Relaxed structures from a DFT study of interstitial Au in C (Fd-3m)

They can include metastable forms and reference structures, such as a clean host or a free molecule. Learned potentials proposed many of the starting structures, and made any amorphous part.

A periodic cell (AuC128, charge +3), relaxed in r2SCAN with forces of up to 0.94 eV/Å left:
129
Lattice="7.1195 -7.1195 0 7.1195 0 7.1195 0 -7.1195 7.1195" pbc="T T T"
C 1.281 -0.445 1.323
C 6.685 -5.766 1.372
C 4.903 -3.986 1.365
C 3.11 -2.195 1.365
C 7.522 -8.456 2.223
C 5.78 -6.665 2.239
C 4.005 -4.889 2.237
C 2.216 -3.101 2.247
C 6.658 -7.556 3.125
C 4.893 -5.779 3.125
C 8.415 -5.762 3.14
C 3.111 -4.008 3.118
C 6.693 -4.009 3.129
C 4.975 -2.33 3.066
C 1.281 -2.237 3.116
C 2.729 -0.448 3.113
C 7.572 -10.211 4.025
C 9.232 -8.488 4.022
C 5.78 -8.442 4.015
C 4.005 -6.668 4.013
C 7.537 -6.659 4.021
C 2.23 -4.889 4.014
C 5.785 -4.891 4.011
C 4.004 -3.139 3.987
C 4.694 -0.806 4.56
C 6.686 -9.309 4.913
C 4.894 -7.554 4.901
C 8.415 -7.54 4.918
C 3.117 -5.78 4.901
C 6.664 -5.771 4.908
C 1.354 -3.986 4.908
C 4.897 -4.006 4.896
C 8.438 -3.97 4.927
C 3.067 -2.263 4.877
C 6.699 -2.238 4.902
C 10.048 -5.602 5.082
C 11.08 -8.512 5.724
C 5.811 -10.158 5.845
C 9.345 -10.237 5.788
C 4.005 -8.444 5.79
C 7.572 -8.432 5.801
C 2.229 -6.667 5.792
C 5.785 -6.668 5.789
C 9.325 -6.656 5.811
C 4.008 -4.893 5.786
C 7.555 -4.88 5.8
C 5.788 -3.115 5.783
C 7.645 -11.945 5.855
C 6.702 -11.083 6.716
C 4.904 -9.316 6.693
C 8.475 -9.331 6.679
C 3.112 -7.564 6.671
C 6.695 -7.55 6.67
C 10.256 -7.549 6.654
C 1.353 -5.774 6.695
C 4.897 -5.783 6.673
C 8.438 -5.753 6.71
C 3.12 -4.006 6.675
C 6.667 -3.995 6.683
C 4.891 -2.226 6.654
C 8.442 -2.203 6.691
C 6.691 -0.455 6.706
C 12.054 -5.717 6.833
C 10.196 -3.909 6.771
C 5.831 -8.468 7.524
C 4.003 -6.693 7.539
C 7.57 -13.774 7.589
C 5.81 -11.953 7.642
C 9.344 -12.011 7.562
C 4.011 -10.186 7.612
C 7.601 -10.213 7.586
C 11.127 -10.237 7.562
C 2.215 -8.433 7.579
C 9.369 -8.444 7.562
C 12.884 -8.45 7.564
C 7.583 -6.665 7.569
C 11.136 -6.668 7.591
C 5.788 -4.895 7.564
C 9.33 -4.867 7.605
C 7.551 -3.104 7.576
C 4.975 -7.613 8.347
C 3.067 -5.804 8.416
C 6.699 -5.776 8.441
C 8.475 -11.121 8.469
C 6.711 -9.343 8.454
C 10.251 -9.343 8.457
C 8.479 -7.555 8.454
C 12.014 -7.563 8.47
C 10.235 -5.775 8.47
C 4.89 -4.027 8.453
C 8.442 -3.987 8.477
C 6.645 -2.226 8.454
C 5.852 -6.728 9.235
C 9.23 -13.777 9.312
C 11.079 -12.075 9.287
C 5.831 -10.273 9.33
C 12.884 -10.236 9.348
C 4.169 -8.52 9.278
C 7.603 -8.456 9.343
C 7.571 -11.998 9.369
C 9.369 -10.239 9.356
C 11.126 -8.449 9.352
C 9.353 -6.667 9.353
C 7.567 -4.89 9.356
C 4.693 -6.119 9.871
C 8.48 -9.345 10.243
C 12.014 -9.332 10.237
C 6.705 -7.577 10.221
C 10.24 -7.557 10.242
C 8.465 -5.776 10.24
C 6.692 -3.973 10.225
C 10.256 -11.146 10.251
C 4.027 -7.414 10.384
C 9.326 -11.991 11.144
C 7.583 -10.232 11.133
C 11.135 -10.21 11.132
C 5.853 -8.563 11.07
C 9.354 -8.447 11.133
C 7.594 -6.664 11.136
C 13.126 -11.76 11.292
Au 11.881 -13.176 11.738
C 10.234 -9.33 12.025
C 8.466 -7.56 12.023
C 12.053 -10.969 12.082
C 6.825 -5.719 12.082
C 9.33 -10.195 12.932
C 7.566 -8.443 12.91
C 11.054 -11.857 13.064
C 13.123 -13.626 13.161

A periodic cell (AuC128, charge +1), relaxed in r2SCAN with forces of up to 0.36 eV/Å left:
129
Lattice="7.1195 -7.1195 0 7.1195 0 7.1195 0 -7.1195 7.1195" pbc="T T T"
C 3.117 -2.232 1.32
C 6.689 -5.776 1.368
C 4.897 -3.99 1.352
C 1.347 -0.446 1.351
C 7.561 -8.451 2.227
C 5.785 -6.671 2.236
C 4.003 -4.894 2.232
C 2.225 -3.117 2.223
C 3.027 -0.501 3.043
C 6.671 -7.561 3.119
C 4.893 -5.784 3.122
C 8.445 -5.79 3.117
C 3.107 -4.016 3.117
C 6.67 -4.005 3.12
C 4.879 -2.28 3.075
C 1.319 -2.236 3.114
C 7.576 -10.217 4.002
C 9.285 -8.501 3.999
C 5.779 -8.444 4.004
C 4.003 -6.671 4.01
C 7.553 -6.677 4.01
C 2.226 -4.892 4.017
C 5.779 -4.894 4.009
C 3.983 -3.141 4.001
C 10.773 -6.976 4.121
C 4.587 -0.786 4.784
C 6.672 -9.337 4.891
C 4.893 -7.559 4.897
C 8.422 -7.579 4.906
C 3.119 -5.784 4.903
C 6.669 -5.783 4.897
C 10.119 -5.844 4.937
C 1.347 -3.985 4.905
C 4.886 -4.01 4.897
C 8.448 -4.007 4.896
C 3.064 -2.276 4.909
C 6.656 -2.239 4.899
C 7.645 -11.935 5.847
C 5.779 -10.216 5.771
C 9.326 -10.243 5.792
C 7.545 -8.456 5.79
C 4.002 -8.449 5.785
C 2.25 -6.679 5.805
C 5.779 -6.67 5.785
C 9.282 -6.685 5.831
C 4 -4.893 5.788
C 7.557 -4.893 5.785
C 5.772 -3.118 5.788
C 11.061 -8.536 5.864
C 6.678 -11.096 6.691
C 4.893 -9.337 6.672
C 8.445 -9.337 6.684
C 3.126 -7.563 6.682
C 6.669 -7.558 6.675
C 10.219 -7.568 6.702
C 1.387 -5.772 6.727
C 4.893 -5.777 6.67
C 8.439 -5.787 6.689
C 3.111 -4.002 6.678
C 6.674 -3.997 6.665
C 10.234 -4.005 6.674
C 4.887 -2.235 6.695
C 8.461 -2.24 6.673
C 12.073 -5.74 6.794
C 6.731 -0.518 6.763
C 5.786 -4.874 7.538
C 7.609 -13.802 7.623
C 5.793 -11.967 7.628
C 9.353 -12.006 7.582
C 4.006 -10.236 7.56
C 7.554 -10.212 7.579
C 11.114 -10.218 7.554
C 2.226 -8.458 7.563
C 12.905 -8.468 7.582
C 5.778 -8.446 7.563
C 9.329 -8.447 7.585
C 4 -6.664 7.562
C 7.571 -6.665 7.554
C 11.136 -6.672 7.585
C 9.347 -4.897 7.564
C 7.566 -3.116 7.563
C 4.893 -7.544 8.441
C 3.096 -5.775 8.444
C 6.715 -5.766 8.399
C 4.881 -3.953 8.402
C 8.47 -4.005 8.449
C 6.677 -2.209 8.445
C 8.447 -11.114 8.463
C 6.665 -9.333 8.463
C 10.225 -9.336 8.461
C 8.447 -7.555 8.465
C 12.019 -7.562 8.464
C 10.237 -5.782 8.462
C 5.822 -6.608 9.235
C 9.326 -13.797 9.332
C 11.046 -11.953 9.265
C 5.774 -10.245 9.338
C 12.909 -10.177 9.299
C 3.994 -8.465 9.322
C 11.117 -8.439 9.344
C 7.585 -4.885 9.334
C 7.564 -12.009 9.361
C 9.321 -10.22 9.352
C 7.556 -8.448 9.35
C 9.344 -6.67 9.352
C 5.007 -5.477 9.894
C 10.206 -11.108 10.23
C 8.444 -9.336 10.244
C 12.006 -9.312 10.22
C 6.674 -7.565 10.235
C 10.234 -7.559 10.239
C 6.746 -3.919 10.179
C 8.468 -5.782 10.254
C 12.786 -11.668 10.822
C 9.322 -12.028 11.126
C 7.554 -10.236 11.129
C 11.076 -10.174 11.112
C 5.719 -8.566 11.087
C 9.354 -8.463 11.133
C 7.673 -6.712 11.192
Au 12.456 -13.351 11.577
C 11.969 -11.01 11.953
C 10.221 -9.329 12.012
C 8.51 -7.606 12.032
C 7.018 -5.894 12.325
C 11.117 -12.009 12.911
C 9.343 -10.238 12.901
C 7.573 -8.475 12.915
C 13.205 -13.676 13.254

A periodic cell (AuC128, charge -1), relaxed in r2SCAN with forces of up to 0.49 eV/Å left:
129
Lattice="7.1195 -7.1195 0 7.1195 0 7.1195 0 -7.1195 7.1195" pbc="T T T"
C 3.113 -2.246 1.328
C 1.306 -0.469 1.305
C 6.694 -5.782 1.353
C 4.911 -3.997 1.367
C 7.549 -8.473 2.219
C 5.787 -6.678 2.228
C 4.011 -4.895 2.236
C 2.219 -3.131 2.221
C 3.007 -0.617 3.006
C 6.666 -7.572 3.114
C 4.899 -5.789 3.12
C 8.389 -5.801 3.061
C 3.118 -4.013 3.117
C 6.679 -4.011 3.118
C 1.33 -2.245 3.114
C 4.893 -2.244 3.108
C 7.607 -10.204 4
C 9.296 -8.515 3.984
C 5.797 -8.444 4.015
C 4.009 -6.676 4.01
C 7.539 -6.69 3.997
C 2.235 -4.894 4.012
C 5.786 -4.899 4.008
C 4.004 -3.126 4.006
C 9.894 -6.063 4.675
C 6.729 -9.29 4.923
C 4.901 -7.561 4.901
C 8.419 -7.602 4.907
C 3.12 -5.788 4.898
C 6.671 -5.793 4.895
C 1.367 -3.996 4.91
C 4.897 -4.011 4.896
C 8.451 -4.029 4.888
C 3.109 -2.243 4.892
C 6.681 -2.239 4.892
C 4.868 -0.541 4.864
C 7.636 -12.005 5.846
C 9.359 -10.234 5.793
C 11.119 -8.48 5.786
C 4.013 -8.444 5.799
C 7.576 -8.442 5.792
C 2.226 -6.677 5.788
C 5.788 -6.674 5.79
C 9.285 -6.726 5.782
C 4.007 -4.899 5.787
C 7.563 -4.905 5.787
C 5.785 -3.124 5.787
C 5.899 -10.071 5.901
C 6.734 -11.088 6.734
C 4.922 -9.289 6.729
C 8.476 -9.333 6.688
C 3.114 -7.572 6.665
C 6.687 -7.556 6.686
C 10.244 -7.553 6.666
C 1.355 -5.781 6.693
C 4.895 -5.793 6.671
C 8.459 -5.792 6.678
C 3.119 -4.01 6.678
C 6.675 -4.017 6.674
C 10.245 -3.961 6.744
C 4.893 -2.237 6.679
C 8.454 -2.242 6.662
C 6.678 -0.457 6.677
C 12.081 -5.737 6.795
C 3.995 -6.691 7.54
C 7.56 -13.801 7.561
C 5.844 -12.005 7.637
C 9.331 -12.024 7.553
C 4 -10.204 7.608
C 7.601 -10.219 7.602
C 11.129 -10.243 7.57
C 2.217 -8.473 7.55
C 12.9 -8.463 7.566
C 5.793 -8.442 7.578
C 9.363 -8.445 7.572
C 7.572 -6.664 7.572
C 11.137 -6.659 7.576
C 5.786 -4.906 7.564
C 9.346 -4.895 7.571
C 7.561 -3.128 7.562
C 4.906 -7.603 8.419
C 3.061 -5.802 8.388
C 4.888 -4.03 8.45
C 8.466 -11.125 8.466
C 6.689 -9.334 8.476
C 10.245 -9.344 8.46
C 8.464 -7.559 8.463
C 12.015 -7.564 8.456
C 6.679 -5.793 8.457
C 10.24 -5.782 8.463
C 8.453 -4.022 8.454
C 6.663 -2.242 8.454
C 11.064 -12.073 9.23
C 9.291 -13.838 9.292
C 7.551 -12.026 9.332
C 9.347 -10.23 9.349
C 3.983 -8.519 9.297
C 11.133 -8.45 9.347
C 5.781 -6.726 9.284
C 7.566 -4.895 9.349
C 12.901 -10.254 9.359
C 5.792 -10.234 9.361
C 7.572 -8.445 9.364
C 9.35 -6.67 9.352
C 4.678 -6.061 9.894
C 10.212 -11.143 10.212
C 8.461 -9.344 10.245
C 12.025 -9.326 10.238
C 6.668 -7.553 10.243
C 10.24 -7.562 10.239
C 8.461 -5.782 10.24
C 6.741 -3.961 10.244
C 10.952 -14.115 10.943
C 9.229 -12.072 11.064
C 7.569 -10.244 11.131
C 5.787 -8.482 11.12
C 9.346 -8.449 11.133
C 7.573 -6.658 11.138
C 11.159 -10.144 11.16
C 13.249 -11.74 11.352
Au 11.569 -12.462 11.573
C 10.239 -9.325 12.026
C 8.456 -7.563 12.015
C 6.794 -5.734 12.081
C 12.203 -10.812 12.194
C 12.932 -13.784 12.931
C 9.359 -10.254 12.903
C 7.564 -8.463 12.901
C 11.346 -11.75 13.257

A periodic cell (AuC128, charge +2, net moment 1 μB), relaxed in r2SCAN with forces of up to 0.39 eV/Å left:
129
Lattice="7.1195 -7.1195 0 7.1195 0 7.1195 0 -7.1195 7.1195" pbc="T T T"
C 4.891 -3.991 1.348
C 3.113 -2.232 1.318
C 1.342 -0.449 1.347
C 6.688 -5.773 1.369
C 7.558 -8.453 2.226
C 5.786 -6.669 2.236
C 4.005 -4.893 2.23
C 2.224 -3.118 2.22
C 3.017 -0.503 3.035
C 6.67 -7.561 3.118
C 4.893 -5.782 3.12
C 8.442 -5.788 3.117
C 3.105 -4.016 3.113
C 6.668 -4.003 3.12
C 4.868 -2.279 3.071
C 1.315 -2.238 3.11
C 7.575 -10.217 4.003
C 9.28 -8.502 3.995
C 5.779 -8.444 4.004
C 4.004 -6.67 4.01
C 7.551 -6.677 4.009
C 2.229 -4.89 4.015
C 5.779 -4.893 4.009
C 3.984 -3.142 3.998
C 10.763 -6.967 4.11
C 4.552 -0.81 4.761
C 6.67 -9.336 4.891
C 4.893 -7.558 4.897
C 8.419 -7.579 4.904
C 3.12 -5.782 4.903
C 6.667 -5.782 4.896
C 10.115 -5.837 4.936
C 1.35 -3.981 4.901
C 4.886 -4.009 4.896
C 8.444 -4.005 4.897
C 3.058 -2.279 4.895
C 6.653 -2.238 4.9
C 7.656 -11.928 5.85
C 5.779 -10.214 5.772
C 9.331 -10.239 5.796
C 7.545 -8.456 5.79
C 4.004 -8.449 5.785
C 2.253 -6.678 5.806
C 5.78 -6.67 5.785
C 9.282 -6.687 5.829
C 4.002 -4.891 5.788
C 7.556 -4.894 5.785
C 5.773 -3.118 5.789
C 11.066 -8.531 5.869
C 6.68 -11.093 6.691
C 4.892 -9.337 6.672
C 8.445 -9.335 6.684
C 3.126 -7.563 6.682
C 6.667 -7.559 6.675
C 10.213 -7.566 6.702
C 1.392 -5.768 6.728
C 4.893 -5.777 6.671
C 8.436 -5.785 6.689
C 3.114 -4 6.68
C 6.673 -3.997 6.665
C 10.232 -4.004 6.675
C 4.886 -2.238 6.695
C 8.461 -2.24 6.673
C 12.067 -5.745 6.788
C 6.726 -0.522 6.757
C 5.788 -4.877 7.539
C 7.614 -13.788 7.625
C 5.804 -11.964 7.625
C 9.357 -12.002 7.584
C 4.005 -10.234 7.559
C 7.559 -10.21 7.579
C 11.116 -10.219 7.559
C 2.226 -8.457 7.561
C 12.905 -8.467 7.585
C 5.779 -8.446 7.563
C 9.33 -8.446 7.586
C 4.002 -6.665 7.562
C 7.57 -6.667 7.554
C 11.14 -6.673 7.585
C 9.347 -4.899 7.563
C 7.566 -3.117 7.562
C 4.892 -7.546 8.44
C 3.098 -5.777 8.444
C 6.713 -5.766 8.402
C 4.885 -3.958 8.407
C 8.466 -4.007 8.448
C 6.676 -2.212 8.446
C 8.448 -11.113 8.464
C 6.666 -9.333 8.461
C 10.225 -9.335 8.463
C 8.448 -7.554 8.464
C 12.018 -7.563 8.465
C 10.236 -5.782 8.461
C 5.822 -6.615 9.241
C 9.321 -13.794 9.328
C 11.051 -11.958 9.271
C 5.78 -10.242 9.337
C 12.906 -10.181 9.303
C 3.992 -8.464 9.319
C 7.56 -8.449 9.349
C 11.118 -8.439 9.344
C 7.584 -4.887 9.336
C 7.566 -12.006 9.362
C 9.325 -10.221 9.353
C 9.348 -6.67 9.351
C 5.003 -5.501 9.906
C 10.207 -11.109 10.233
C 8.444 -9.337 10.245
C 12.004 -9.313 10.223
C 6.679 -7.563 10.229
C 10.235 -7.558 10.24
C 6.74 -3.924 10.185
C 8.472 -5.781 10.251
C 12.791 -11.68 10.847
C 9.32 -12.025 11.127
C 7.555 -10.234 11.128
C 11.078 -10.175 11.112
C 5.724 -8.561 11.091
C 9.356 -8.462 11.131
C 7.677 -6.709 11.184
Au 12.454 -13.383 11.606
C 11.968 -11.015 11.96
C 10.221 -9.329 12.013
C 8.51 -7.603 12.032
C 7.027 -5.882 12.312
C 11.112 -12.003 12.909
C 9.343 -10.238 12.9
C 7.578 -8.475 12.913
C 13.238 -13.653 13.276

A periodic cell (AuC128, charge +4, net moment 1 μB), relaxed in r2SCAN with forces of up to 0.52 eV/Å left:
129
Lattice="7.1195 -7.1195 0 7.1195 0 7.1195 0 -7.1195 7.1195" pbc="T T T"
C 1.277 -0.448 1.319
C 6.682 -5.768 1.369
C 4.901 -3.989 1.361
C 3.107 -2.197 1.363
C 7.519 -8.458 2.222
C 5.778 -6.666 2.239
C 4.007 -4.891 2.236
C 2.216 -3.103 2.247
C 6.655 -7.556 3.124
C 4.894 -5.779 3.125
C 8.409 -5.764 3.138
C 3.113 -4.009 3.117
C 6.694 -4.011 3.127
C 4.971 -2.333 3.063
C 1.277 -2.241 3.112
C 2.722 -0.45 3.112
C 7.574 -10.209 4.036
C 9.228 -8.49 4.021
C 5.778 -8.442 4.014
C 4.007 -6.668 4.012
C 7.533 -6.66 4.02
C 2.236 -4.889 4.013
C 5.785 -4.89 4.012
C 4.006 -3.14 3.985
C 4.689 -0.801 4.535
C 6.683 -9.312 4.912
C 4.894 -7.555 4.901
C 8.409 -7.541 4.917
C 3.122 -5.779 4.901
C 6.661 -5.772 4.908
C 1.366 -3.982 4.909
C 4.896 -4.006 4.896
C 8.429 -3.967 4.928
C 3.071 -2.258 4.873
C 6.696 -2.237 4.904
C 10.016 -5.594 5.088
C 11.086 -8.499 5.722
C 5.816 -10.166 5.845
C 9.354 -10.231 5.791
C 4.006 -8.445 5.789
C 7.571 -8.434 5.801
C 2.236 -6.667 5.791
C 5.785 -6.668 5.789
C 9.316 -6.658 5.81
C 4.01 -4.892 5.787
C 7.549 -4.879 5.801
C 5.786 -3.115 5.783
C 7.668 -11.939 5.861
C 6.711 -11.084 6.716
C 4.901 -9.32 6.691
C 8.476 -9.329 6.678
C 3.113 -7.563 6.67
C 6.694 -7.552 6.669
C 10.25 -7.545 6.655
C 1.366 -5.771 6.698
C 4.896 -5.784 6.673
C 8.43 -5.752 6.713
C 3.126 -4.003 6.677
C 6.664 -3.995 6.685
C 4.892 -2.223 6.651
C 8.441 -2.202 6.693
C 6.683 -0.462 6.694
C 12.042 -5.732 6.825
C 10.188 -3.905 6.774
C 5.835 -8.47 7.525
C 4.005 -6.695 7.54
C 7.574 -13.762 7.589
C 5.816 -11.954 7.635
C 9.354 -12.008 7.569
C 4.01 -10.189 7.61
C 7.605 -10.212 7.587
C 11.128 -10.235 7.564
C 12.883 -8.45 7.564
C 2.216 -8.433 7.576
C 9.369 -8.444 7.562
C 7.58 -6.667 7.57
C 11.131 -6.67 7.593
C 5.786 -4.897 7.565
C 9.326 -4.87 7.606
C 7.551 -3.106 7.574
C 4.971 -7.617 8.346
C 3.071 -5.808 8.421
C 6.697 -5.776 8.443
C 8.476 -11.121 8.47
C 6.712 -9.345 8.454
C 10.251 -9.342 8.457
C 8.479 -7.556 8.454
C 12.013 -7.563 8.468
C 10.232 -5.774 8.473
C 4.892 -4.028 8.456
C 8.442 -3.986 8.478
C 6.646 -2.227 8.453
C 5.857 -6.73 9.24
C 9.227 -13.779 9.31
C 11.086 -12.077 9.3
C 5.835 -10.274 9.33
C 12.883 -10.235 9.349
C 4.167 -8.528 9.271
C 7.605 -8.456 9.344
C 7.57 -11.998 9.366
C 9.369 -10.238 9.355
C 11.127 -8.448 9.351
C 9.355 -6.669 9.353
C 7.572 -4.892 9.356
C 4.688 -6.145 9.876
C 8.479 -9.345 10.243
C 12.012 -9.332 10.237
C 6.709 -7.577 10.222
C 10.242 -7.558 10.242
C 8.47 -5.776 10.24
C 6.685 -3.984 10.219
C 10.25 -11.144 10.254
C 4.018 -7.422 10.375
C 9.316 -11.989 11.141
C 7.58 -10.229 11.132
C 11.13 -10.207 11.129
C 5.857 -8.558 11.069
C 9.354 -8.447 11.131
C 7.603 -6.663 11.137
C 13.158 -11.751 11.311
Au 11.869 -13.149 11.765
C 10.232 -9.327 12.025
C 8.47 -7.559 12.023
C 12.042 -10.975 12.067
C 6.847 -5.709 12.092
C 9.326 -10.193 12.929
C 7.571 -8.443 12.907
C 11.033 -11.856 13.065
C 13.156 -13.607 13.168

A periodic cell (AuC128, charge -1), relaxed in r2SCAN with forces of up to 0.58 eV/Å left:
129
Lattice="7.1195 -7.1195 0 7.1195 0 7.1195 0 -7.1195 7.1195" pbc="T T T"
C 1.338 -0.446 1.34
C 6.679 -5.779 1.356
C 4.911 -3.996 1.365
C 3.129 -2.216 1.354
C 7.553 -8.438 2.235
C 5.757 -6.664 2.223
C 3.989 -4.887 2.247
C 2.216 -3.068 2.278
C 6.668 -7.577 3.088
C 4.831 -5.781 3.095
C 8.48 -5.787 3.107
C 3.103 -3.988 3.14
C 6.624 -4 3.112
C 1.336 -2.207 3.127
C 4.893 -2.222 3.123
C 3.151 -0.461 3.082
C 7.564 -10.214 4.028
C 5.776 -8.45 4.017
C 9.346 -8.472 3.97
C 3.972 -6.684 4.023
C 7.531 -6.712 3.95
C 2.216 -4.884 4.031
C 5.691 -4.931 3.952
C 3.985 -3.105 4.02
C 6.459 -5.978 4.696
C 10.477 -5.906 4.727
C 8.473 -7.601 4.809
C 6.683 -9.321 4.913
C 4.857 -7.592 4.921
C 3.098 -5.784 4.916
C 1.33 -3.991 4.916
C 4.844 -3.991 4.908
C 3.103 -2.211 4.899
C 6.615 -2.2 4.908
C 4.93 -0.457 4.887
C 9.168 -4.388 5.138
C 9.516 -6.779 5.508
Au 7.402 -4.584 5.614
C 7.567 -12.008 5.805
C 5.805 -10.219 5.803
C 9.334 -10.218 5.799
C 4.002 -8.466 5.8
C 7.588 -8.421 5.785
C 11.097 -8.421 5.793
C 2.216 -6.679 5.804
C 5.74 -6.694 5.763
C 3.979 -4.882 5.8
C 5.653 -3.013 5.847
C 8.942 -5.618 5.897
C 10.222 -7.529 6.641
C 6.686 -11.113 6.695
C 4.923 -9.328 6.698
C 8.451 -9.321 6.685
C 3.115 -7.569 6.686
C 6.702 -7.512 6.67
C 1.333 -5.783 6.693
C 4.881 -5.767 6.682
C 12.055 -5.788 6.694
C 3.095 -3.989 6.694
C 4.806 -2.151 6.694
C 8.458 -2.25 6.691
C 6.678 -0.45 6.694
C 10.343 -3.981 6.795
C 6.392 -3.752 6.917
C 8.406 -5.584 7.111
C 7.563 -13.792 7.58
C 5.802 -12.007 7.589
C 9.336 -12.007 7.579
C 4.061 -10.217 7.623
C 7.569 -10.219 7.581
C 11.077 -10.203 7.593
C 2.226 -8.461 7.572
C 5.815 -8.426 7.567
C 9.32 -8.415 7.568
C 12.868 -8.419 7.586
C 4.006 -6.668 7.565
C 11.097 -6.636 7.562
C 5.711 -4.846 7.63
C 7.51 -3.044 7.649
C 7.561 -6.635 7.656
C 9.365 -4.779 7.779
C 8.451 -11.117 8.474
C 6.682 -9.334 8.471
C 10.201 -9.319 8.477
C 4.914 -7.551 8.451
C 8.441 -7.558 8.502
C 11.983 -7.539 8.462
C 3.121 -5.779 8.454
C 6.65 -5.754 8.501
C 10.234 -5.753 8.519
C 4.848 -3.99 8.499
C 6.657 -2.168 8.505
C 8.447 -3.915 8.566
C 9.355 -13.798 9.333
C 11.136 -12.004 9.342
C 5.777 -10.233 9.349
C 4.019 -8.455 9.333
C 5.807 -6.659 9.345
C 7.565 -12.002 9.367
C 9.329 -10.236 9.375
C 12.889 -10.215 9.375
C 7.57 -8.465 9.382
C 11.103 -8.443 9.364
C 9.335 -6.671 9.388
C 7.554 -4.862 9.396
C 10.286 -11.126 10.207
C 4.952 -5.788 10.206
C 8.425 -9.384 10.299
C 12.011 -9.334 10.255
C 6.682 -7.562 10.252
C 10.21 -7.577 10.269
C 8.447 -5.774 10.269
C 6.673 -3.983 10.268
C 11.263 -13.855 11.036
C 9.557 -12.094 11.032
C 12.926 -12.01 11.137
C 7.421 -10.227 11.141
C 11.147 -10.236 11.136
C 5.781 -8.447 11.139
C 7.569 -6.678 11.149
C 9.329 -8.488 11.167
C 12.051 -11.121 12.033
C 10.264 -9.361 12.048
C 8.45 -7.579 12.041
C 6.688 -5.784 12.034
C 12.926 -13.803 12.918
C 11.223 -12.046 12.917
C 7.558 -8.474 12.92
C 9.502 -10.275 12.976

A periodic cell (AuC128, charge +1, net moment 2 μB), relaxed in r2SCAN with forces of up to 0.89 eV/Å left:
129
Lattice="7.1195 -7.1195 0 7.1195 0 7.1195 0 -7.1195 7.1195" pbc="T T T"
C 1.34 -0.445 1.34
C 6.678 -5.783 1.351
C 4.906 -4 1.358
C 3.129 -2.216 1.355
C 7.559 -8.436 2.24
C 5.756 -6.668 2.22
C 3.986 -4.885 2.243
C 2.221 -3.067 2.283
C 6.659 -7.577 3.088
C 4.83 -5.792 3.093
C 8.479 -5.785 3.105
C 3.104 -3.99 3.142
C 6.621 -3.995 3.085
C 1.337 -2.208 3.132
C 4.893 -2.221 3.119
C 3.147 -0.46 3.088
C 5.691 -4.924 3.944
C 7.566 -10.216 4.03
C 5.777 -8.451 4.017
C 9.349 -8.474 3.974
C 3.974 -6.685 4.021
C 7.552 -6.714 3.951
C 2.217 -4.886 4.033
C 3.989 -3.104 4.017
C 6.469 -5.995 4.691
C 10.46 -5.898 4.742
C 8.469 -7.609 4.814
C 6.682 -9.326 4.912
C 4.865 -7.587 4.913
C 3.1 -5.786 4.916
C 1.333 -3.994 4.918
C 4.84 -3.999 4.908
C 3.106 -2.216 4.901
C 6.623 -2.183 4.896
C 4.927 -0.456 4.891
C 9.152 -4.378 5.149
C 9.489 -6.777 5.52
Au 7.382 -4.481 5.522
C 7.568 -12.009 5.805
C 5.803 -10.221 5.804
C 9.338 -10.221 5.801
C 4.009 -8.46 5.803
C 7.585 -8.431 5.786
C 11.106 -8.431 5.789
C 2.219 -6.678 5.805
C 5.755 -6.694 5.782
C 3.98 -4.888 5.804
C 5.676 -3.036 5.836
C 8.902 -5.606 5.907
C 10.22 -7.536 6.647
C 6.686 -11.116 6.694
C 4.922 -9.33 6.696
C 8.454 -9.326 6.686
C 3.119 -7.566 6.686
C 6.704 -7.526 6.677
C 1.335 -5.783 6.692
C 4.886 -5.767 6.685
C 12.05 -5.791 6.695
C 3.099 -3.992 6.695
C 4.822 -2.165 6.706
C 8.459 -2.242 6.691
C 6.678 -0.448 6.694
C 10.333 -3.983 6.793
C 6.42 -3.762 6.975
C 8.372 -5.595 7.107
C 7.565 -13.793 7.579
C 5.8 -12.009 7.586
C 9.338 -12.008 7.579
C 4.057 -10.217 7.619
C 7.568 -10.222 7.578
C 11.085 -10.21 7.595
C 2.231 -8.457 7.575
C 5.811 -8.432 7.57
C 9.324 -8.422 7.569
C 12.873 -8.422 7.587
C 4.008 -6.669 7.57
C 11.094 -6.64 7.562
C 5.729 -4.867 7.639
C 7.553 -6.654 7.659
C 7.536 -3.044 7.665
C 9.348 -4.766 7.766
C 8.454 -11.116 8.47
C 6.682 -9.335 8.467
C 10.208 -9.322 8.476
C 4.914 -7.553 8.455
C 8.446 -7.562 8.502
C 11.981 -7.543 8.461
C 3.123 -5.777 8.456
C 6.653 -5.761 8.514
C 10.223 -5.759 8.511
C 4.855 -3.986 8.503
C 6.653 -2.165 8.512
C 8.446 -3.914 8.578
C 9.358 -13.798 9.333
C 11.139 -12.007 9.345
C 5.769 -10.23 9.336
C 4.017 -8.453 9.335
C 7.565 -12.003 9.357
C 9.336 -10.236 9.37
C 12.891 -10.214 9.381
C 7.569 -8.463 9.377
C 11.105 -8.444 9.365
C 5.803 -6.664 9.353
C 9.334 -6.672 9.386
C 7.555 -4.865 9.404
C 10.285 -11.121 10.21
C 4.947 -5.788 10.214
C 8.437 -9.377 10.283
C 12.011 -9.334 10.257
C 6.683 -7.562 10.252
C 10.212 -7.577 10.265
C 8.45 -5.776 10.271
C 6.673 -3.984 10.274
C 11.251 -13.852 11.047
C 9.548 -12.094 11.037
C 12.922 -12.011 11.141
C 7.416 -10.198 11.092
C 11.145 -10.234 11.138
C 5.776 -8.44 11.133
C 7.567 -6.677 11.149
C 9.332 -8.482 11.163
C 12.047 -11.12 12.034
C 10.265 -9.352 12.043
C 8.453 -7.575 12.038
C 6.687 -5.784 12.035
C 12.924 -13.803 12.918
C 11.214 -12.045 12.92
C 7.561 -8.466 12.917
C 9.496 -10.256 12.982
